Pr2V2O7 in Fd-3m was studied in PET-OMat-S (machine-learned potential), where its longitudinal wave velocity of the polycrystalline aggregate equals 6.815 km/s, its polycrystalline transverse sound velocity equals 3.558 km/s and its Debye temperature derived from elastic moduli equals 507.1 K.

Within SevenNet-l3i5 (machine-learned potential), tetramanganese nitride in #221 is found to have a longitudinal wave velocity of the polycrystalline aggregate of 6.297 km/s, a polycrystalline transverse sound velocity of 3.441 km/s and a Debye temperature derived from elastic moduli of 521.9 K.

antiperovskite Ca3PbO in #221 was studied in optB88-vdW, where its longitudinal wave velocity of the polycrystalline aggregate equals 4.878 km/s, its polycrystalline transverse sound velocity equals 3.065 km/s and its Debye temperature derived from elastic moduli equals 355.6 K.

Sr2TiFeO6 in #225 (lattice parameters set to Sr2RuFeO6 values) was studied in MACE-MPA-0 (machine-learned potential), where its longitudinal wave velocity of the polycrystalline aggregate equals 6.643 km/s, its polycrystalline transverse sound velocity equals 3.626 km/s and its Debye temperature derived from elastic moduli equals 518.2 K.

Within MACE-MPA-0 (machine-learned potential), HfMg2 in #227 is found to have a longitudinal wave velocity of the polycrystalline aggregate of 4.612 km/s, a polycrystalline transverse sound velocity of 2.543 km/s and a Debye temperature derived from elastic moduli of 303.6 K.

Within PET-OMAD-S (machine-learned potential), galena (lead monosulfide) in #225 is found to have a longitudinal wave velocity of the polycrystalline aggregate of 3.351 km/s, a polycrystalline transverse sound velocity of 1.805 km/s and a Debye temperature derived from elastic moduli of 203.2 K. When it is measured, the longitudinal speed of sound is 3460 m/s (NaCl type), the transverse speed of sound is 2.05 km/s (from the shear modulus and density) and the Debye temperature is 229 K (from elastic constants).

Within PBEsol, ST12 carbon is found to have a longitudinal wave velocity of the polycrystalline aggregate of 17.39 km/s, a polycrystalline transverse sound velocity of 11.81 km/s and a Debye temperature derived from elastic moduli of 2165 K. In the lab, C (diamond, Fd-3m) shows a longitudinal speed of sound of 18.21 km/s (derived from measured elastic constants), a transverse speed of sound of 12.8 km/s and a Debye temperature of 2240 K.

Hf3ZrC4 in #221 was studied in MACE-MPA-0 (machine-learned potential), where its longitudinal wave velocity of the polycrystalline aggregate equals 7.072 km/s, its polycrystalline transverse sound velocity equals 4.263 km/s and its Debye temperature derived from elastic moduli equals 601.1 K.

HfTa3C4 in #221 was studied in MACE-MPA-0 (machine-learned potential), where its longitudinal wave velocity of the polycrystalline aggregate equals 6.879 km/s, its polycrystalline transverse sound velocity equals 4.055 km/s and its Debye temperature derived from elastic moduli equals 593.5 K.

Zr3TaC4 in #221 was studied in PET-OMat-S (machine-learned potential), where its longitudinal wave velocity of the polycrystalline aggregate equals 7.490 km/s, its polycrystalline transverse sound velocity equals 4.540 km/s and its Debye temperature derived from elastic moduli equals 643.4 K.

Within MACE-MPA-0+D3(BJ) (machine-learned potential), Cs2GeI6 in #225 is found to have a longitudinal wave velocity of the polycrystalline aggregate of 1.864 km/s, a polycrystalline transverse sound velocity of 0.867 km/s and a Debye temperature derived from elastic moduli of 83.93 K.

Within PBE, CaGe2 in I4/mmm is found to have a longitudinal wave velocity of the polycrystalline aggregate of 3.992 km/s, a polycrystalline transverse sound velocity of 1.936 km/s and a Debye temperature derived from elastic moduli of 229.9 K.